Calculated properties

| compound | symmetry | system | functional | remark | volume per atom [Å³/atom] | experiment |
|---|---|---|---|---|---|---|
| orthorhombic NbAu₅ intermetallic | #65 | -1% isotropic strain within the (001) plane | MS0 | - | 16.9 | - |
| monoclinic C₈H₆S₂ | #14 | uniaxial [001] strain of +0.75% | r2SCAN+D3(BJ) | - | 11.5 | unstrained C8H6S2 (P21/c): volume = 11.00 Å³/atom (100 K, diffraction) |
| FeCoPt | P63/mmc | - | EAM (force field) | - | 11.8 | - |
| triclinic F₂O₂Pd | #2 | - | SevenNet-0+D3(BJ) (machine-learned potential) | - | 12.4 | - |
| rhombohedral MgBeMn₂Te₄ (magnesium beryllium manganese telluride) | #160 | - | HSE12s | not the ground state | 30.7 | - |
| orthorhombic BrH₃Pb | #36 | P = 5 GPa | PET-OMat-S+D3(BJ) (machine-learned potential) | - | 15.1 | - |
| Co2NiPd | P4/nmm | - | DFT (r2SCAN) | - | 11.9 | - |
| Hf6Ga2Si | P4/mmm | - | DFT (r2SCAN) | - | 21.2 | - |
| indium beta-alumina (Al₁₁InO₁₇) | - | - | DFT (PBEsol) | - | 10.8 | - |
| monoclinic AsGaIn₅N₅ | #8 | -1% isotropic strain within the (001) plane | DFT (r2SCAN) | - | 16.4 | - |
| tetragonal Al₄BiP₃ | #121 | - | hybrid DFT (HSE06) | - | 22.8 | - |
| Mn2Ni3 | R-3m | -2.4% biaxial strain in the (10-10) plane | MEAM (force field) | - | 11.2 | - |
| monoclinic Hf₂Se₄Te₂V | #12 | P = 1.5 GPa | rev-vdW-DF2 | - | 24.0 | - |
| Si5C | Fmmm | - | DFT (PBEsol) | - | 17.9 | - |
| rhombohedral KGdTe₂ (potassium gadolinium telluride) | #166 | uniaxial [11̄00] strain of +1.5% | SevenNet-0 (machine-learned potential) | - | 37.4 | unstrained KGdTe2 (R-3m): volume = 35.66 Å³/atom (diffraction) |
| hexagonal UAgGa intermetallic | #194 | - | SevenNet-l3i5 (machine-learned potential) | - | 20.0 | - |
| hexagonal BaAuP (barium gold phosphide) | #187 | - | PET-OMat-S (machine-learned potential) | - | 26.4 | - |
| WTa | Cmm2 | - | DFT (PBEsol) | - | 16.5 | - |
| SrNbF6 | Fm-3m | - | DFT (PBEsol) | - | 20.9 | - |
| monoclinic FeV₂S₆ (iron vanadium sulfide) | #12 | - | r2SCAN+D3(BJ) | - | 16.9 | - |
| tetragonal ditantalum carbide (Ta₂C) | #140 | - | hybrid DFT (HSE06) | - | 12.9 | Ta2C (P-3m1): volume = 13.77 Å³/atom (293 K, diffraction) |
| monoclinic SrPbCu₄O₆ (strontium lead copper oxide) | #12 | uniaxial [100] strain of -3% | DFT (r2SCAN) | - | 13.4 | - |
| tetragonal Au₂AgSb (gold silver antimonide) | #123 | - | optB88-vdW | - | 22.6 | - |
| Rh3IrAl4 | P4/mmm | at 5 GPa | TM | - | 12.9 | - |